{"compound": "MoRe2Te8W", "space_group": "#6", "method": "PBE+D3(BJ)", "volume [Å³/atom]": 24.4}
{"compound": "CSi5", "space_group": "#156", "method": "DFT-LDA", "volume [Å³/atom]": 16.3}
{"compound": "Rb2Au2I3Cl3", "space_group": "Fmm2", "method": "BLYP+D3", "volume [Å³/atom]": 38.0}
{"compound": "Mo3N4W", "space_group": "#164", "method": "DFT-LDA", "volume [Å³/atom]": 9.7}
{"compound": "GeO12SiSn2Zn4", "space_group": "#146", "system": "pressure: 2.5 GPa", "method": "SevenNet-0 (machine-learned potential)", "volume [Å³/atom]": 10.4}
{"compound": "rock-salt TiN", "space_group": "Fm-3m", "system": "at 10 GPa", "method": "GGA-PBE", "volume [Å³/atom]": 9.3, "observed": "TiN (Fm-3m) at ambient pressure: volume 9.49 Å³/atom (diffraction)"}
{"compound": "AsIn2P2Sc", "space_group": "#187", "method": "DFT-LDA", "volume [Å³/atom]": 26.5}
{"compound": "Cu2S3Sc2Se", "space_group": "#5", "method": "GGA-PBEsol", "volume [Å³/atom]": 21.1}